Computed values

At the LDA (VWN) level, Ir2NiCu (P-6m2) shows a magnetic moment per atom of 0.00 μB/atom. At the DFT (r2SCAN) level, Ca4MnO6 (R-3c) shows a magnetic moment per atom of 0.00 μB/atom. At the DFT-PBE level, ScTaTi<sub>4</sub> (No. 216) shows a magnetic moment per atom of 1.05 μB/atom. According to TPSS, Co2FeSi (Fm-3m) has a magnetic moment per atom of 1.40 μB/atom. Experiment gives it a saturation moment per atom of 1.48 μB (1.8 K, SQUID magnetometry). At the DFT-PBE level, FeNi (No. 166) shows a magnetic moment per atom of 1.54 μB/atom. Experiment gives FeNi (alloy, Fm-3m) a saturation moment per atom of 1.64 μB (magnetic induction). According to SCAN, Sr2FeTaO6 (P4/mmm) (+1.5% uniaxial strain along [100]) has a magnetic moment per atom of 0.47 μB/atom. According to LDA (VWN), MoVS4 (P-6m2) has a magnetic moment per atom of 0.00 μB/atom. According to SCAN, Ru<sub>2</sub>Co<sub>3</sub>Ni<sub>3</sub> (No. 99) has a magnetic moment per atom of 1.39 μB/atom. According to DFT-PBE, CoZnTe<sub>2</sub> (No. 156) ((11-20) in-plane biaxial strain of -0.75%) has a magnetic moment per atom of 0.50 μB/atom. At the DFT-PBEsol level, B2 NiMn (Pm-3m) (+2% biaxial strain in the (001) plane) shows a magnetic moment per atom of 2.17 μB/atom. At the DFT-PBE level, MnPdNi<sub>6</sub> (No. 123) shows a magnetic moment per atom of 0.91 μB/atom. According to DFT (r2SCAN), CsBiV<sub>2</sub>O<sub>7</sub> (No. 26) has a magnetic moment per atom of 0.00 μB/atom. At the rSCAN level, FeSbO4 (Cmmm) (-1.2% uniaxial strain along [010]) shows a magnetic moment per atom of 0.00 μB/atom. According to DFT (r2SCAN), TaCo<sub>2</sub> (No. 227) has a magnetic moment per atom of 1.01 μB/atom. At the DFT (r2SCAN) level, PrOCl (No. 129) shows a magnetic moment per atom of 0.67 μB/atom. At the PBE+U level, MgGd4Co (F-43m) shows a magnetic moment per atom of 5.01 μB/atom. At the r²SCAN+rVV10 level, YFe<sub>2</sub>B<sub>2</sub> (No. 139) shows a magnetic moment per atom of 0.38 μB/atom. At the DFT-PBEsol level, MnCoSn2O6 (R3) (-3.6% biaxial strain in the (0001) plane, other dimensions held) shows a magnetic moment per atom of 0.19 μB/atom. According to DFT-PBEsol, CoCu (P63/mmc) has a magnetic moment per atom of 0.75 μB/atom. According to DFT-PBEsol, CoZnO<sub>2</sub> (No. 8) ((001) in-plane biaxial strain of -0.75%) has a magnetic moment per atom of 0.00 μB/atom. According to DFT (r2SCAN), YMn6Sn6 (P6/mmm) has a magnetic moment per atom of 1.11 μB/atom. At the PBE+U level, RbV2F7 (Cmmm) shows a magnetic moment per atom of 0.00 μB/atom. At the DFT (r2SCAN) level, Sc<sub>2</sub>V<sub>3</sub>BiO<sub>9</sub> (No. 36) shows a magnetic moment per atom of 0.00 μB/atom. At the vdW-DF-cx level, RuFe<sub>2</sub>Pd (No. 123) ((001) in-plane biaxial strain of -2.4%) (remark: doubtful) shows a magnetic moment per atom of 0.00 μB/atom.